Calculated properties

compound  symmetry  system  theory  remark  volume [Å³/atom]  experiment
AsI$_3$  R$\bar{3}$, No. 148  -  SCAN  it relaxed far from the starting structure  38.7  volume = 40.19 Å³/atom (diffraction)
GaP  -  -  PBEsol  -  20.2  volume = 20.24 Å³/atom (diffraction)
orthorhombic Sb2Se3  Pnma  -  MS2  -  27.9  volume = 26.92 Å³/atom (diffraction)
tetragonal LaC$_2$  -  -  optB88-vdW  -  17.0  volume = 16.95 Å³/atom (diffraction)
WOCl$_4$  I4, No. 79  -  r2SCAN  -  25.2  volume = 23.94 Å³/atom (diffraction)
NaCl-type TmTe  -  4f electrons treated as valence  LDA+U  -  29.6  volume = 27.57 Å³/atom (diffraction)
cubic NbN  -  -  r²SCANh  -  10.6  volume = 10.52 Å³/atom (diffraction)
alpha-V2O5  Pmmn  -  PBE0  -  13.8  volume = 12.80 Å³/atom (292 K, diffraction)
RuO2  Pa-3  -  r²SCAN+rVV10  -  9.4  RuO2 (P42/mnm): volume = 10.46 Å³/atom (diffraction)
chalcopyrite AgAlSe$_2$  -  -  RPBE  -  26.3  volume = 23.83 Å³/atom (diffraction)
La5Ge3  P63/mcm  -  LAK  -  32.2  -
α-K$_2$Hg$_3$Sn$_2$S$_8$  -  -  PBEsol  -  27.4  volume = 27.20 Å³/atom (293 K, diffraction)
AlB2-type ScB$_2$  -  -  AM05  -  9.8  volume = 10.08 Å³/atom (diffraction)
LiF  -  -  PET-MAD (a learned potential that was trained on r²SCAN), at its own relaxed structure and not DFT's  -  8.0  volume = 8.17 Å³/atom (diffraction)
wurtzite MgTe  -  -  SCAN  -  33.6  volume = 32.42 Å³/atom (diffraction)
HgF  I4/mmm  -  SCAN  -  18.4  volume = 18.25 Å³/atom (diffraction)
C15 CaAl$_2$  Fd$\bar{3}$m, No. 227  -  MS2  -  21.1  volume = 21.49 Å³/atom (diffraction)
alpha-BiTaO$_4$  -  -  HSE06  -  13.9  volume = 13.72 Å³/atom (diffraction)
cotunnite-type SnCl2  Pnma  -  AM05  it relaxed far from the starting structure  45.0  volume = 26.49 Å³/atom (diffraction)
Sn2P2Se6  P21/c  -  B3LYP  it relaxed far from the starting structure  30.8  volume = 25.23 Å³/atom (diffraction)
Zn2In2S5  R3m  -  vdW-DF2  -  24.6  volume = 22.00 Å³/atom (diffraction)
Heusler Co$_2$MnGe  -  -  HSE06+D3  -  11.2  -
C15 LuFe2  Fd-3m  -  LDA  -  13.7  -
L12 FePd$_3$  -  -  PET-OMat (a learned potential that was trained on PBE), at its own relaxed structure and not DFT's  -  14.7  -
B1 CsF  -  -  AM05  -  27.7  volume = 27.11 Å³/atom (diffraction)
cementite (Fe$_3$C)  Pnma, No. 62  -  PBE+D3  -  9.2  volume = 9.66 Å³/atom (4 K, diffraction)
FeB-type TiB  -  -  RPBE  -  10.9  volume = 10.67 Å³/atom (diffraction)
Cs$_2$ZnGe$_3$Se$_8$  P2$_1$2$_1$2$_1$, No. 19  -  PBE  -  34.2  volume = 30.14 Å³/atom (293 K, diffraction)
rock-salt ScN  -  -  revPBE+D3  -  11.1  volume = 10.94 Å³/atom (diffraction)
olivine-type LiMgPO$_4$  -  -  HSE06+D3  -  9.7  volume = 10.05 Å³/atom (diffraction)
cubic Hf$_3$N$_4$  I$\bar{4}$3d, No. 220  -  vdW-DF3-opt2  -  10.6  volume = 10.75 Å³/atom (diffraction)
γ-TiAl  P4/mmm, No. 123  -  SCAN  -  16.1  -